BaBiMg2Sn (P4/nmm), wavelength: 633, thickness: 10 by r2SCAN+rVV10, for the best-conducting or the mean polarisation (remark: above a zero of ε1 at 1.30 eV that is too damped to count) -> energy of the lowest plasmon for the best-conducting or the mean polarisation 11.02 eV
As9Be (P3m1) by DFT (r2SCAN) -> density 5.13 g/cm³, energy above competing phases 101 meV/atom, cohesive energy 2.93 eV/atom, states at Fermi level 0.20 per eV per atom
Ir3O6(O2) (P2/m) by vdW-DF3-opt2 -> energy of formation -0.72 eV per atom
ThAu2Ge2 (I4/mmm) by DFT-PBE -> net moment 0.00 μB per atom
Cu2O2Sr (I41/amd) by DFT (r2SCAN) -> volume 14.6 Å³ per atom
ordered Pd2Ga0.5Al2.5 (P-3m1) by DFT (r2SCAN) -> net moment 0.00 μB per atom
AuLi6Zn (Fm-3m) by DFT-PBEsol -> mean linear thermal expansion at 300 K in the full quasi-harmonic approximation by PBEsol 46.1 10⁻⁶/K, share of the other modes' expansion at 300 K that stiffening modes cancel, by PBEsol 0.0 %
F6Na3Y (Pna21) by DFT (r2SCAN) -> volume 12.6 Å³ per atom
As4Be3K2Si (C222) by DFT (r2SCAN) -> volume 20.4 Å³ per atom
Li2HgGeTe4 (I-4) by hybrid DFT (HSE06) -> theoretical least direct gap 1.90 eV
F4O5Tc2 (P-1) by r2SCAN+rVV10 with independent particles and HSE06's gap, where absorption reaches 1 per μm (remark: by direct transitions alone, 0.10 eV above the indirect gap) -> photon energy at which absorption reaches 1 per μm 3.49 eV
CuSb3Zr2 (P-4m2) by r2SCAN+rVV10 -> density 7.70 g/cm³, energy above competing phases 66 meV/atom, cohesive energy 4.60 eV/atom, states at Fermi level 0.46 per eV per atom
PtSr (P63/mmc) by phonons alone in PBEsol, at 300 K -> mean free path of electrons at 300 K 18.4 nm
BC3Ce3 (P4/mmm) by DFT (r2SCAN) -> density 6.99 g/cm³, energy above competing phases 17 meV/atom, cohesive energy 6.29 eV/atom, states at Fermi level 0.64 per eV per atom
FOSb (Aem2) by r2SCAN+D4 -> volume 17.1 Å³ per atom [lab value: FOSb (Pnma): volume 16.62 Å³/atom (diffraction)]
BiLiNa2O4 (P2/c) by DFT (r2SCAN) -> energy of formation -1.57 eV per atom